Computed values

CdHgZn3Se5 (Cm, no. 8)
functional: r²SCAN
median of the energy distribution of optical transitions: 5.415 eV

Ag2Al (Cm, no. 8), neutral silver monovacancy (V_Ag) (site 3 of 4), 36-atom cell
functional: PBEsol
mean density of states in a window of roughly ±0.4 eV centred on EF: 0.285 states/eV per atom

Sc2HfIn3 (P4/mmm, no. 123)
functional: PBEsol
mean density of states in a window of roughly ±0.4 eV centred on EF: 0.823 states/eV per atom

CoPd (P-6m2, no. 187)
functional: HSE06
remark: doubtful: the run may have ended in a false, metastable or unconverged electronic or spin state
mean density of states in a window of roughly ±0.4 eV centred on EF: 0.422 states/eV per atom
spin polarization near the Fermi level: -46.03 %
highest spin magnetic moment among all atomic sites: 2.373 μB
lab value: CoPd (alloy, Fm-3m): ordered moment = 2 μB (for Co, neutron diffuse scattering)

Y2Pt6P(10-11) slab (R-3m, no. 166), 14.0 Å film
functional: PBEsol
surface energy γ: 1.54 J/m²

Sc2Hf3N4(10-11) slab (P-3m1, no. 164), 5.4 Å film
functional: r²SCAN
mean density of states in a window of roughly ±0.2 eV centred on EF: 0.391 states/eV per atom

Ca4PAsBr2 (P2/m, no. 10)
functional: LDA
theoretical maximum bandgap in the neighbourhood of the Fermi energy: 1.357 eV
theoretical HOMO-LUMO gap: 1.357 eV

MgCo5Ga4 (P4/mmm), (110) surface, 8.1 Å film
functional: r²SCAN
remark: doubtful
WF: 4.51 eV

Ni8SnAs2 (P-1, no. 2)
functional: PBEsol
mean density of states in a window of roughly ±0.4 eV centred on EF: 0.733 states/eV per atom

SrPb3Te4 (Cmmm), Ba substituting for Sr, 1 in 4
functional: r²SCAN
unit-cell edge length a: 9.353 angstrom
lattice constant b: 13.23 angstrom
lattice parameter c: 4.670 angstrom
average distance from the dopant site to its 6 nearest neighbors: 3.409 angstrom
volumetric strain based on volume per atom: 1.065 %

MgO (Ibam, no. 72)
functional: r²SCAN
unit-cell edge length a: 6.083 angstrom
lattice constant b: 21.39 angstrom
lattice parameter c: 4.168 angstrom

MnCu2Zn6(010) slab (C2/m, no. 12), 7.6 Å film
functional: HSE06
remark: not the ground state; doubtful: it includes the strain energy of another functional's geometry
surface energy γ: 1.11 J/m²